PBEsol run on trigonal HfTa2C3 (space group P-3m1), (10-10) face, film 8.3 angstroms in thickness finished: work function φ = 4.5 eV
PBEsol run on orthorhombic HfZr2N3 (space group Immm), (001) face, film 19.3 angstroms in thickness finished: work function φ = 2.9 eV
PBEsol run on orthorhombic NiIrSi2 (space group Pmn21), (100) face, film 3.4 angstroms in thickness finished: work function φ = 4.6 eV
r²SCAN run on rhombohedral IrCu (space group R-3m), (11-20) face, film 5.3 angstroms in thickness finished: work function φ = 5.0 eV
vdW-DF-cx run on delta′-Ti2N, (110) face, film 7.3 angstroms in thickness finished: work function φ = 3.4 eV
PBEsol run on Mg2ZnSi2 (space group P2/c), (001) surface, 16.7 Å film finished: work function φ = 3.7 eV
PBE run on trigonal Li2ZnSi3 (space group P3m1), (11-20) face, film 8.1 angstroms in thickness finished: work function φ = 4.1 eV
PBEsol run on NaCl-type InAs, (001) face, film 14.1 angstroms in thickness finished: work function φ = 4.6 eV; vs expt.: InAs (F-43m): work function 4.55 eV (300 K, photoelectric emission)
revPBE run on hexagonal Mn3Pt (space group P63/mmc), (0001) face, film 6.0 angstroms in thickness (remark: doubtful) finished: work function φ = 5.0 eV
PBEsol run on tetragonal ZrGeTe (space group P4/nmm), (100) face, film 7.8 angstroms in thickness (remark: doubtful) finished: work function φ = 4.3 eV
PBE run on delafossite PdCoO2, (11-20) face, film 4.2 angstroms in thickness finished: work function φ = 4.5 eV; vs expt.: PdCoO2 (R-3m): work function 7.8 eV (single crystal, (0001) face, scanning tunnelling microscopy)
PBEsol run on PtAu (space group R-3m), (10-10) surface, 4.1 Å film finished: work function φ = 5.6 eV